Computed values

When LiCuTe (P4/nmm) is calculated with r²SCAN, the mean atomic volume is 20.5 A^3/atom.
When TbFe4Al8 (I4/mmm) is calculated with r²SCAN, the mean atomic volume is 14.6 A^3/atom.
We ran r²SCAN on Ti6Rh7Al16 (Fm-3m) and found that its mean atomic volume is 15.1 A^3/atom.
When Ca2Nb2O7 (P21) is calculated with r²SCAN, the mean atomic volume is 12.7 A^3/atom. Experiment gives it a volume of 12.75 Å³/atom (diffraction).
We ran r2SCAN+U on SrV10O15 (Cmce) and found that its mean atomic volume is 10.7 A^3/atom. As measured, it has a volume of 10.29 Å³/atom (diffraction).
We ran r²SCAN on In4SnO7 (Pmn21) and found that its mean atomic volume is 15.8 A^3/atom.
We ran PBEsol on BaLu2Te4 (Pnma) and found that its mean atomic volume is 33.0 A^3/atom. In experiments on it, the volume is 33.78 Å³/atom (293 K, diffraction).
When Sr2ScRuO6 (P-1) is calculated with r²SCAN, the mean atomic volume is 12.7 A^3/atom.
When Ce2Ru2Sn (Cmmm) is calculated with r²SCAN, the mean atomic volume is 22.0 A^3/atom.
We ran r2SCAN+rVV10 on Rb2CdGeTe4 (I-42m) and found that its mean atomic volume is 34.8 A^3/atom.
We ran r²SCAN on Y2Fe2Cl (P63/mmc) and found that its mean atomic volume is 20.7 A^3/atom.
We ran r²SCAN on BaFeO3 (P4/mbm) and found that its mean atomic volume is 12.3 A^3/atom. Measurements on BaFeO3 (R3m) find a volume of 13.08 Å³/atom (293 K, diffraction).
We ran HSE06 on pseudobrookite-type CoTi2O5 and found that its mean atomic volume is 11.3 A^3/atom.
When TaNiB2 (Pnma) is calculated with r²SCAN, the mean atomic volume is 9.5 A^3/atom. In experiments on it, the volume is 9.58 Å³/atom (diffraction).
We ran r²SCAN on BaAg2SiS4 (I-42m) and found that its mean atomic volume is 23.1 A^3/atom.
When Sr5P2O2 (P4/mmm) is calculated with r2SCAN+rVV10, the mean atomic volume is 24.7 A^3/atom.
We ran PBEsol on Y3Ni3Ga8 (Cm) and found that its mean atomic volume is 16.8 A^3/atom.
We ran r2SCAN+U on Li2CrF6 (P21/c) and found that its mean atomic volume is 10.2 A^3/atom. In the lab, it shows a volume of 10.38 Å³/atom (diffraction).
We ran r²SCAN on SrSiF6 (Fm-3m) and found that its mean atomic volume is 17.2 A^3/atom.
We ran r²SCAN on MnFeO(PO4) (Pnma) and found that its mean atomic volume is 11.3 A^3/atom.
We ran r2SCAN+rVV10 on Ruddlesden–Popper Cs2PbBr4 and found that its mean atomic volume is 43.8 A^3/atom.
When tetragonal AgInSe2 is calculated with r²SCAN, the mean atomic volume is 28.1 A^3/atom. In experiments on it, the volume is 27.27 Å³/atom (diffraction).
When C2H7NS (Cc) is calculated with r2SCAN+rVV10, the mean atomic volume is 9.3 A^3/atom. In experiments on it, the volume is 9.54 Å³/atom (193 K, diffraction).
We ran r2SCAN+rVV10 on Li4P2O8·4H2O (P21/c) and found that its mean atomic volume is 9.2 A^3/atom.